- Mn₄ScNaAs₄ (C2/m), biaxially strained by +2% in the (010) plane, cell otherwise fixed: DFT (PBE) total magnetic moment per atom 0.77 μB/atom
- Zr₂SrBaO₆ (Amm2), +2.4% axial strain in the [001] direction: rigid-ion Morse (force field) (remark: doubtful) elastic strain energy 5.846 meV/atom, axial stress under uniaxial loading (tensile positive) 5.359 GPa
- InB₅P₆ (Cm): PET-OMat-S (machine-learned potential) Voigt–Reuss–Hill shear modulus 85.44 GPa, Hill-averaged Young's modulus 207.7 GPa, Hill-averaged Poisson ratio 0.216, empirically predicted hardness HV 12.90 GPa, longitudinal wave speed cL in a polycrystal 8.137 km s⁻¹, polycrystalline transverse sound velocity 4.900 km s⁻¹
- L10 FePt: DFT (PBEsol) DOS within ~0.4 eV of EF 1.147 states/eV per atom, largest atomic spin magnetic moment 2.946 Bohr magnetons; vs expt.: ordered moment 2.8 μB (for Fe, by neutron diffraction, on a bulk sample)
- AlNbTiC (P6̄m2), +2% axial strain in the [0001] direction: PET-MAD-S 1.6 (machine-learned potential) elastic strain energy 3.571 meV/atom, axial stress under uniaxial loading (tensile positive) 4.213 GPa
- silver indium tungstate (AgInW₂O₈) (P2/c): MACE-MPA-0 (machine-learned potential) cell volume per atom 13.4 Å³ per atom; vs expt.: volume 12.95 Å³/atom (diffraction)
- ordered GeS₀.₅Se₀.₅ (Pmn2₁): DFT (LDA) cell volume per atom 20.4 Å³ per atom
- indium suboxide (In₂O) (Pn3̄m): RPBE+D3 DOS within ~0.2 eV of EF 0.552 states/eV per atom, elastic constant C11 47.92 GPa, elastic constant C12 30.92 GPa, elastic constant C44 -20.58 GPa
- sodium tungstate (Na₂WO₄) (Fd3̄m): DFT (PBE) E_form -2.15 eV/atom; vs expt.: formation enthalpy -1542 kJ/mol (298 K, Kubaschewski's thermochemical tables)
- ordered GeSe₀.₂₅Te₀.₇₅ (P4/mmm): MACE-MPA-0 (machine-learned potential) B0 52 GPa
- rhombohedral perovskite BiAlO₃: DFT (PBEsol) calculated minimum vertical band gap 2.925 eV
- η-Hf₃N₂ (R3̄m): rev-vdW-DF2 cell volume per atom 13.8 Å³ per atom